Formula & Space group & measured & Functional & Volume per atom [Å³ per atom] \\
\hline
CsHoZnTe₃ & No. 63 & volume = 35.31 Å³/atom (153 K, diffraction) & B3LYP & 39 \\
ferrous oxide & No. 225 & volume = 10.12 Å³/atom (298 K, diffraction) & PET-OMATPES (a learned potential that was trained on r2SCAN), at its own relaxed structure and not DFT's & 10 \\